crystal & symmetry & case & theory & remark & result & lab value \\
\hline
monoclinic ordered BeBr1.5I0.5 & Cm, #8 & in the unit cell of Be2Cl3I & HSE06+BSE & - & binding energy of the lowest direct exciton 1.054 eV; energy of the lowest bright exciton 5.320 eV; refractive index at 589 nm with excitons 2.000 & - \\
tetragonal RuPt intermetallic & P4/mmm, #123 & - & PBEsol & - & volume 14 Å³/atom & - \\
tetragonal hafnium tin arsenide (Hf2SnAs3) & P-4m2, #115 & - & r2SCAN & - & resistivity from phonons at 300 K (in the basal plane) 25.61 μΩ cm; resistivity from phonons at 300 K (along c) 117.1 μΩ cm; electron-phonon coupling constant λ 0.561; electrons' mean free path at 300 K 6.529 nm & - \\
trigonal NiAuSn2 intermetallic & P-3m1, #164 & - & OFR2 & - & density of states within about 0.4 eV of the Fermi level 0.447 states/eV per atom; energy of mixing from AuSn and NiSn in the P63/mmc structure -22.95 meV/atom & - \\
monoclinic Ag6CuNiIn4 intermetallic & Cm, #8 & - & PBEsol & doubtful & density of states within about 0.4 eV of the Fermi level 0.341 states/eV per atom & - \\
Mo5RuCuAl & Pmm2 & - & PET-OMat-S (machine-learned potential) & - & bulk modulus 211 GPa & - \\
CoPtF6 & R-3 & at 3 GPa & PBEsol & - & volume 12 Å³/atom & CoPtF6 (R-3) at ambient pressure: volume 12.46 Å³/atom (diffraction) \\
trigonal Al2BPAs2 & P3m1, #156 & external pressure of 12 GPa & HSE06 & - & calculated smallest direct gap 1.429 eV & - \\
monoclinic BaAu2SiTe3Se & Cm, #8 & - & PBEsol & - & calculated smallest direct gap 0.587 eV & - \\
triclinic Sn2Ge2RuP4 & P1, #1 & - & PBEsol & - & bulk modulus 99 GPa & - \\
CaBi2O6 & P-31m & - & PET-OMAD-S (machine-learned potential) & - & volume 15 Å³/atom & - \\
KNa4CuO2Se & P4/mmm & +3% uniaxial strain along [001] & PBEsol & - & energy relative to the unstrained cell 4.181 meV/atom; uniaxial stress, positive in tension 2.061 GPa & - \\
orthorhombic ordered Si0.5Ge0.5N & Pmn2_1, #31 & - & LDA & - & volume 13 Å³/atom & - \\
orthorhombic ordered Ta0.25Nb0.75Mo & Pmmm, #47 & - & PBEsol & - & elastic Debye temperature 378.0 K & - \\
tetragonal ordered Ga0.75Al0.25As & P-4m2, #115 & - & r2SCAN & - & lowest optical phonon at the zone centre (negative if imaginary) 71.69 cm⁻¹; mean lattice thermal conductivity at 300 K 35.11 W/(m K); lattice thermal conductivity across the c axis at 300 K 37.10 W/(m K); lattice thermal conductivity along the c axis at 300 K 31.13 W/(m K); mean lattice thermal conductivity at 300 K with a single isotope of each element 35.73 W/(m K) & - \\
SrMgCuSi2 & I-4m2 & - & r2SCAN & - & calculated band gap 0.0 eV & - \\